First-principles data

We ran DFT-r2SCAN on LiSc3Al3Si2 [P-62m, no. 189] and found that its volume is 17 Å³ per atom. When Li2CoH5 [Cmcm] is calculated with DFT-PBE, the volume is 7 Å³ per atom. When SrCaFe2O6 [R32, no. 155] is calculated with r2SCAN+U, the volume is 11 Å³ per atom. When demicheleite-(I) (bismuth thioiodide) is calculated with vdW-DF3-opt2, the volume is 30 Å³ per atom. When BiSI (Pnma) is measured, the volume is 29.62 Å³/atom (diffraction).